DFT-r2SCAN run on Sr3Zn2Ga [C2/c, no. 15] finished: shear modulus = 12 GPa, Young's modulus E = 32 GPa
DFT-r2SCAN run on W2C [P-31m], dilute Ge solute finished: solution energy of Ge relative to its pure element = 3.07 eV, germanium solution energy E_sol at saturation = 3.07 eV, change in crystal volume on incorporating a single germanium impurity = 1.0 Å3
DFT-r2SCAN run on HfWRe [I4mm] finished: total magnetic moment per atom = 0.00 μB per atom
r2SCAN+U run on LiFeTiO4 [Imma, no. 74] finished: compression modulus = 133 GPa
r2SCAN+rVV10 run on antiperovskite Ca3TlN finished: mean atomic volume = 23.5 Å3/atom
DFT-r2SCAN run on LiTl3O2 [P-1] finished: total magnetic moment per atom = 0.00 μB per atom
HSE06+D3 run on Li2CdSiTe4 [I-42m, no. 121] finished: theoretical minimum vertical gap between the valence and conduction bands = 2.26 eV, theoretical SOC-corrected band gap = 1.90 eV, ρ = 4.89 g/cm^3, signed distance to the hull of all other phases (positive above) = 20 meV per atom
r2SCAN, without spin-orbit coupling, over all directions run on indium sulfide (In2S3) [I4_1/amd, no. 141] finished: m_e* = 0.20 m₀
DFT-r2SCAN run on YCo9Si4 [I4/mcm, no. 140] finished: ρ = 7.20 g/cm^3, signed distance to the hull of all other phases (positive above) = 9 meV per atom, cohesive energy of the solid = 5.07 eV per atom, total density of states (TDOS) at E_F = 0.33 per eV per atom
DFT-r2SCAN run on Aurivillius-phase Bi2W2O9 [Pbcn, no. 60], (100) surface plane finished: surface energy γ = 0.91 J m-2
DFT-r2SCAN run on CaNiIn2 [Cmcm, no. 63], (130) surface plane, spin-unpolarized finished: surface energy γ = 0.86 J m-2
DFT-HSE06 run on CuBe2GaS4 [I-42m, no. 121] finished: total magnetic moment per atom = 0.00 μB per atom
r2SCAN+rVV10 run on Ba2InGaO5 [Imma, no. 74] finished: mean atomic volume = 15.6 Å3/atom
the RPA on parting layers (on PBEsol's orbitals, with optB86b-vdW's spacing and relaxation) run on α-germanium monosulfide finished: ACFDT-RPA exfoliation energy E_exf = 30.4 meV Å⁻²
DFT-r2SCAN run on cobalt antimonate (CoSb2O6) [P4_2/mnm, no. 136] finished: maximum local moment m_max = 2.56 Bohr magnetons, saturation magnetic polarisation J_s = 0.00 T, energy of the lowest non-ferromagnetic order relative to the ferromagnetic state = -6 meV per magnetic atom; vs measured: ordered moment = 3.3 μB (powder, for Co, neutron diffraction)
DFT-HSE06 run on Ag2GaAlO4 [P-3m1] finished: theoretical minimum vertical gap between the valence and conduction bands = 3.79 eV
DFT-r2SCAN run on BaCaZr2O6 [I4mm, no. 107] finished: formation energy per atom = -3.52 eV per atom
DFT-r2SCAN run on Sr3In2(AsO4)4 [P2_1/c, no. 14], (010) surface plane finished: VBM depth below vacuum = 6.85 eV
DFT-r2SCAN run on yttrium selenate (Y2(SeO4)3) [Pbcn, no. 60], (100) surface plane (remark: on (100), next to O) finished: final-state energy for H2 dissociation onto adjacent sites (r2SCAN) = -3.29 eV
GW (G0W0@r2SCAN) run on cadmium orthogermanate (Cd2GeO4) [Pnma, no. 62], start: r²SCAN finished: theoretical bandgap = 3.66 eV; vs measured: optical gap = 3.15 eV (taken as an indirect transition, at an unstated temperature, from photoelectrolysis spectra)
DFT-r2SCAN run on LiAg [I4_1/amd, no. 141] finished: total magnetic moment per atom = 0.00 μB per atom
DFT-r2SCAN run on niobium monohydride (NbH) [Cmme, no. 67] finished: mean atomic volume = 10.4 Å3/atom
DFT-r2SCAN run on Co2Ni7 [P-31m, no. 162] finished: formation energy per atom = 0.00 eV per atom
DFT-r2SCAN run on Ti4NbC4 [I4/m, no. 87] finished: elongation of the Wulff shape = 1, equilibrium morphology flatness = 1.12, fractional area of the dominant set of symmetry-equivalent faces on the Wulff polyhedron = 63 %, mean surface energy of the equilibrium morphology = 2.008 J m-2, formation energy at a particle size of 5 nm = -0.670 eV per atom, sphericity Ψ of the equilibrium particle shape = 0.81